Q: What does DFT (PBE) give for hexagonal CsLuO2 (P63/mmc, no. 194)?
A: The net magnetization is 0.0 Bohr magnetons per atom.

Q: What does constrained RPA (on PBEsol's bands without spin) give for tetragonal RbCuF4 (I4/mcm, no. 140)?
A: The Hubbard parameter U of the frontier d bands in the constrained random-phase approximation is 3.7 eV, the Hund's exchange JH of the frontier d bands from constrained RPA is 0.42 eV, the correlation strength U/W of the frontier d bands from constrained RPA is 1.82 and the ratio of the intersite electron-transfer energy cost to the hopping-induced orbital broadening is 1.86.

Task: estimate the DFT (PBE) result for NiAs-type CrTe (P63/mmc, no. 194).
Answer: mean atomic volume 23 Å³/atom
In the lab, it shows a volume of 21.31 Å³/atom (diffraction).

Task: estimate the r²SCAN+rVV10 result for orthorhombic Na2CrN2 (I212121, no. 24).
Answer: E_form -0.4 eV per atom

Task: estimate the r²SCAN+U+rVV10 result for CrVI2Cl2 (C2/c).
Answer: mean atomic volume 27 Å³/atom

Task: estimate the r2SCAN meta-GGA result for Cs6Cr5S8 (Cm).
Answer: largest local moment 3.16 μ_B, magnetization 0.00 T and ferromagnetic stabilization energy relative to the lowest competing magnetic order -322 meV per magnetic atom

Task: estimate the r²SCAN+U result for rhombohedral Mg2FeSnO6 (R3, no. 146) (remark: the magnetic order is undecided).
Answer: largest local moment 3.93 μ_B, magnetization 0.44 T and ferromagnetic stabilization energy relative to the lowest competing magnetic order 0.0 meV per magnetic atom

Task: estimate the r²SCAN+rVV10 result for orthorhombic MoCl4 (Immm, no. 71).
Answer: mass density 3.40 g/cc, E_hull (compound itself excluded from the hull) 12 meV per atom, E_coh 3.41 eV per atom and density of states at the Fermi energy 0.41 per eV per atom
When MoCl4 (phase not stated) is measured, the density is 3.2 g/cm³ and the cohesive energy is 3.37 eV per atom (heats of formation).

Task: estimate the HSE06 hybrid DFT result for monoclinic CsBiO2 (C2/c, no. 15).
Answer: calculated minimum vertical gap between the valence and conduction bands 3.40 eV

Task: estimate the DD-r²SCANH result for orthorhombic K2S3 (Cmc21, no. 36).
Answer: calculated Eg 3.4 eV

Q: What does HSEsol give for orthorhombic Na2GeN2 (Ibam, no. 72)?
A: The calculated Eg is 2.8 eV.

Q: What does vdW-DF3-opt2 give for anti-CdCl2-type Cs2O (R-3m)?
A: The E_form is -1.2 eV per atom.
In experiments on Cs2O (R-3m), the formation enthalpy is -346 kJ/mol (hexagonal, 298 K).

Task: estimate the DFT (PBE) result for tetragonal BeSiP2 (I-42d, no. 122).
Answer: mass density 2.44 g/cc, E_hull (compound itself excluded from the hull) -134 meV per atom and E_coh 4.21 eV per atom

Task: estimate the DFT (PBE) result for monoclinic Ti3CoAl8 (C2/m, no. 12).
Answer: mass density 3.83 g/cc, E_hull (compound itself excluded from the hull) 27 meV per atom, E_coh 4.44 eV per atom and density of states at the Fermi energy 0.45 per eV per atom

Task: estimate the r2SCAN meta-GGA result for orthorhombic YbMgGe (Pnma, no. 62).
Answer: compression modulus 56 GPa

Task: estimate the r2SCAN meta-GGA result for scheelite-type AgReO4.
Answer: E_form -1.4 eV per atom
In the lab, AgReO4 (I41/a) shows a formation enthalpy of -736.4 kJ/mol.

Task: estimate the HSE06 hybrid DFT result for perovskite NaSbO3.
Answer: calculated Eg 3.1 eV
Measurements on NaSbO3 (ilmenite, R-3) find a band gap of 3.6 eV.

Task: estimate the r²SCAN+U result for cubic SrVO3 (Pm-3m).
Answer: largest local moment 0.87 μ_B, magnetization 0.21 T and magnitude of the spin polarisation P at the Fermi energy 100 %

Task: estimate the r2SCAN meta-GGA result for orthorhombic RbLi2P (Pmmn, no. 59) (gap: HSE06, wavelength: 589, thickness: 500).
Answer: calculated Kane energy at the minimum direct band gap 0.36 eV

Q: What does r2SCAN meta-GGA give for ReGaSi (P4/mmm)?
A: The shear modulus is 170.2 GPa and the Young's modulus is 409 GPa.

Q: What does r2SCAN meta-GGA give for monoclinic Ba2TiOF6 (Cc, no. 9)?
A: The net magnetization is 0.0 Bohr magnetons per atom.

Q: What does r²SCAN+U+rVV10 give for triclinic KFeCl4 (P-1, no. 2)?
A: The E_form is -1.5 eV per atom.

Task: estimate the r2SCAN meta-GGA result for trigonal NaSn2Sb2 (P-3m1, no. 164).
Answer: E_form -0.1 eV per atom

Task: estimate the r²SCAN+U result for monoclinic Mn4Al5Cr3O16 (P2/m, no. 10).
Answer: E_form -2.8 eV per atom